DFT results

SevenNet-0 (machine-learned potential) gives bcc elemental iron in Im-3m a compression modulus of 96 GPa. When it is measured, the bulk modulus is 170 GPa (isothermal). PBE predicts that an atomically thin sheet of ordered ReSe1.5Te0.5 has a ⟨d_NN⟩ of 2.553 Å, a thickness d from the bottommost to the topmost atom of 3.688 Å, an a of 3.218 Å, a unit cell dimension b of 6.052 Å and a mean distance d_avg of the 6 nearest atoms from the Re site of 2.599 Å. r2SCAN gives monoclinic ordered Zr0.75Ti0.25Si in Pm a minimum first-shell coordination distance d_min of Si of 2.435 Å and a distance from silicon to the furthest atom in its first coordination sphere of 2.949 Å. PET-OMAD-S (machine-learned potential) predicts that hexagonal TaBaTe3 in P63/mmc (external pressure of 4.5 GPa) has a V/N of 28 Å³ per atom. PBEsol gives trigonal W3Ti2HfN6 in P3m1 ((0001) plane strained biaxially by +1%) a DOS near E_F (about ±0.4 eV) of 0.384 states/eV per atom, an E_strain of 3.800 meV atom⁻¹ and an average in-plane stress (tensile positive) of 6.173 GPa. PBE gives orthorhombic NbTiSi2 in Pmmm an enthalpy of formation of -0.4 eV/atom. PBE gives trigonal NbTaTiC3 in P-3m1 (ordering with P-3m1 symmetry, 0% of pairs unlike) a V/N of 11 Å³ per atom. PBEsol predicts that orthorhombic ordered Ta0.5Nb0.5As in Imm2 (remark: without LO-TO splitting) has an ω_max(Γ) of 274 cm-1. PBEsol gives Li2MnO2 in Immm (remark: not the ground state) a D_calc of 3.490 g/cm³, a ⟨d_NN⟩ of 1.931 Å, an a of 2.794 Å, a unit cell dimension b of 3.846 Å, a c-axis length of 8.930 Å and a mean distance d_avg of the 4 nearest atoms from the Mn site of 1.905 Å. MACE-MPA-0 (machine-learned potential) gives tetragonal NbBaPO2 in P4/mmm a shear modulus (VRH average) of 49.70 GPa, an E_VRH of 129.9 GPa, an elastic stiffness coefficient c11 of 181.2 GPa, an elastic stiffness coefficient c12 of 137.3 GPa, an elastic stiffness coefficient c13 of 33.65 GPa and an elastic stiffness coefficient c33 of 242.6 GPa. MACE-MPA-0 (machine-learned potential) gives B2 lithium auride (under biaxial strain of +3% in the (111) plane, other dimensions fixed) an E_strain of 10.58 meV atom⁻¹ and an average in-plane stress (tensile positive) of 3.363 GPa. LDA gives Cd3S2Te in I4/mmm a D_calc of 6.781 g/cm³, a ⟨d_NN⟩ of 2.640 Å, an a of 3.950 Å, a c-axis length of 16.60 Å and a mean distance d_avg of the 6 nearest atoms from the Cd site of 2.786 Å. PBE+D3(BJ) gives orthorhombic ordered W0.75Mo0.25S2 in Imm2 (under biaxial strain of +1.6% in the (010) plane, other dimensions fixed) an orientationally averaged effective hole mass (harmonic average) of 0.628 m_0, an E_strain of 7.746 meV atom⁻¹ and an average in-plane stress (tensile positive) of 4.519 GPa. rSCAN predicts that monoclinic Ni2CoTiGe4 in Pm has a DOS near E_F (about ±0.2 eV) of 0.582 states/eV per atom. PET-MAD-S 1.6 (machine-learned potential) predicts that cubic CsO4Cl in F-43m (remark: without LO-TO splitting) has an ω_max(Γ) of 1079 cm-1. GW (G₀W₀@PBE) gives sphalerite (zinc(II) sulfide) a calculated direct gap E_g,dir of 3.248 eV. When ZnS (F-43m) is measured, the band gap is 3.6 eV (sphalerite). PBEsol gives orthorhombic ordered Cd0.25Zn0.75Se0.25Te0.75 in Pmm2 an average electron effective mass of 0.08 m_0. PBE+D3(BJ) predicts that rhombohedral BiSbSe2Te in R3m has a calculated direct gap E_g,dir of 0.318 eV. Experiment gives BiSbSe2Te (tetradymite solid solution, R-3m) a band gap of 0.3 eV (77 K, scanning tunneling spectroscopy). r2SCAN gives CdSnGe2O7 in C2 (-2.4% biaxial strain in the (001) plane) a V/N of 13 Å³ per atom. PBE+U gives ReCrO4 in C2/m a net magnetic moment μ of 0.5 Bohr magnetons per atom. PBE+D3(BJ) gives laitakarite (Bi4Se3) ((0001) plane strained biaxially by -0.8%) an E_strain of 0.889 meV atom⁻¹ and an average in-plane stress (tensile positive) of -0.589 GPa. PET-MAD-S 1.6 (machine-learned potential) predicts that tetragonal SnPb4S3Te2 in I4mm ([110] axis strained uniaxially by -2%) has an E_strain of 4.419 meV atom⁻¹ and a σ_uniaxial (tensile > 0) of -2.392 GPa. PBEsol predicts that Hf2ZrTi2N5 in I4/mmm (+1.5% biaxial strain in the (001) plane) has a lattice strain perpendicular to the (001) planes of -0.622 %. PBE gives α-trisilicon tetranitride in P31c a V/N of 11 Å³ per atom. Experiment gives it a volume of 10.49 Å³/atom (diffraction). PW91 gives K2YAuCl6 in Fm-3m a V/N of 31 Å³ per atom. PBEsol predicts that orthorhombic Cu2FeSnS4 (copper iron tin sulphide) in Fmm2 ([010]–[100] shear strain: +1.12%) has a calculated band-gap energy of 0.0 eV. Experimentally, unstrained Cu2FeSnS4 (I-42m) has a band gap of 1.3 eV. PBEsol gives monoclinic Al3Sc2Y3N8 in Cm an enthalpy of formation of -1.5 eV/atom. r2SCANh gives SrZrO3 in P4mm (at 5 GPa) a calculated band-gap energy of 4.9 eV. MACE-MPA-0 (machine-learned potential) gives hexagonal Ru6ZrSi6 in P6/mmm an enthalpy of formation of -0.4 eV/atom. PBEsol predicts that SnSiO4 in I-4 (+1% biaxial strain in the (110) plane, other dimensions held) has a frequency of the lowest Γ-point optical mode (negative values denote imaginary frequencies) of 113.9 cm-1, an average electronic part of the relative permittivity of 2.603 and a mean long-wavelength refractive index of 1.613. LDA predicts that hexagonal ZrN (zirconium(III) nitride) in P63/mmc has an elastic stiffness coefficient c44 of 137.1 GPa, a Poisson's ratio ν_H in the Hill approximation of 0.249, a longitudinal wave velocity of the polycrystalline aggregate of 8.161 km/s, a transverse wave speed c_T in a polycrystalline solid of 4.715 km/s and an elastic Debye temperature θ_D of 688.1 K. Experiment gives ZrN (B1, Fm-3m) a Debye temperature of 515 K (calorimetric, computed per mole of metal atoms, not per mole of all atoms, low-temperature specific heat). Experiment gives ZrN (Fm-3m) a Poisson's ratio of 0.25. HSE06@PBE gives trigonal SiC (carborundum) in P3m1 ((10-10) plane strained biaxially by -1.2%) a calculated band-gap energy of 2.6 eV. Experiment gives unstrained SiC (α, P63mc) a band gap of 3.02 eV (indirect).